First-principles data

crystal  space group  case  theory  remark  result  experiment
CrInCs2I6  Fm-3m  (110) surface plane, film thickness 16.6 Å  PBEsol  not the ground state  largest single-site spin moment (m_max) 3.107 Bohr magnetons  -
GaMnInF6  P312  -  AM05  -  largest single-site spin moment (m_max) 4.554 Bohr magnetons  -
GdKTe2  R-3m  (10-10) surface plane, film thickness 7.7 Å  r2SCAN  -  largest single-site spin moment (m_max) 7.079 Bohr magnetons  -
Hg4STe3  P-4m2  Ag atom occupying a Hg lattice site (next to 4 Te), 1 out of 16  HSE06  -  largest single-site spin moment (m_max) 0.108 Bohr magnetons  -
triclinic cupric tungstate  P-1  Hf atom occupying a Cu lattice site, 1 out of 4  r2SCAN  not the ground state  largest single-site spin moment (m_max) 0.359 Bohr magnetons  -
KIrF6 (potassium hexafluoroiridate(V))  R-3m  (11-20) surface plane, film thickness 11.4 Å  HSE06  -  largest single-site spin moment (m_max) 1.112 Bohr magnetons  -
Fe4OF7  Imm2  -  TM  doubtful: the moment doesn't fit the electron count, so bands are partly filled on this k-mesh  largest single-site spin moment (m_max) 3.745 Bohr magnetons  -
α-copper(II) orthovanadate  -  -  r2SCAN+D3(BJ)-ATM  -  largest single-site spin moment (m_max) 0.690 Bohr magnetons  -
melilite-type CuBa2Ge2O7  -  -  r2SCAN  -  largest single-site spin moment (m_max) 0.684 Bohr magnetons  -
VGeO4  I41md  -  HSE06  -  largest single-site spin moment (m_max) 1.019 Bohr magnetons; median photon energy of the optical transitions 8.672 eV  -
PdCo2Sc3  P4/mmm  (110) surface plane, film thickness 6.7 Å  LDA  -  largest single-site spin moment (m_max) 0.009 Bohr magnetons  -
Re2CoO8  P-3  -  HSE06  -  largest single-site spin moment (m_max) 2.720 Bohr magnetons  -
RuGdSr2O6  P21/c  -  PBEsol+SOC  not the ground state; doubtful  largest single-site spin moment (m_max) 6.737 Bohr magnetons; maximum absolute local orbital moment 0.035 Bohr magnetons  -
SrSiV2O8  P-3  neutral O-site vacancy (3-fold site), cell size N_atoms = 36  HSE06  doubtful: the result may have an error that comes from the set-up or the analysis  largest single-site spin moment (m_max) 0.741 Bohr magnetons  -
MnScCsBr6  P312  -  PBEsol+U  -  largest single-site spin moment (m_max) 4.606 Bohr magnetons  -
V2Y2O7  C2/m  (110) surface plane, film thickness 16.0 Å  r2SCAN+D3(BJ)  -  largest single-site spin moment (m_max) 1.270 Bohr magnetons  -
Zr2MnIn2S6  C2/m  -  SCAN+rVV10  not the ground state  largest single-site spin moment (m_max) 4.377 Bohr magnetons  -
ilmenite nickel titanium trioxide  R-3  -  PBEsol+U  not the ground state  largest single-site spin moment (m_max) 1.791 Bohr magnetons  ordered moment = 2.2 μB (trigonal, for Ni, 4.2 K)
Al2Cu2Ni  -  (0001)-oriented film, slab thickness of about 10 Å, indexed in the ordered cell, Al atoms nearest the surface replaced with Mg  HSE06  doubtful  largest single-site spin moment (m_max) 1.122 Bohr magnetons  -
VInMgCl6  P312  (11-20) surface plane, film thickness 9.5 Å  PBEsol  doubtful: the result may have an error that comes from the set-up or the analysis  largest single-site spin moment (m_max) 1.919 Bohr magnetons  -
cubic OsBaO3  -  -  HISS  -  largest single-site spin moment (m_max) 1.206 Bohr magnetons  -
SnMnAgSe4  Imma  -  HSE06  -  largest single-site spin moment (m_max) 3.931 Bohr magnetons  -
ReLi2Br6  P-31m  2D sheet, number of layers: 1  PBEsol  not the ground state  largest single-site spin moment (m_max) 2.544 Bohr magnetons  -
MnSb2O6  P-31m  -  LDA+SOC  -  largest single-site spin moment (m_max) 4.487 Bohr magnetons; maximum absolute local orbital moment 0.000 Bohr magnetons  MnSb2O6 (P321): ordered moment = 4.12 μB (for Mn, 6 K, neutron powder diffraction)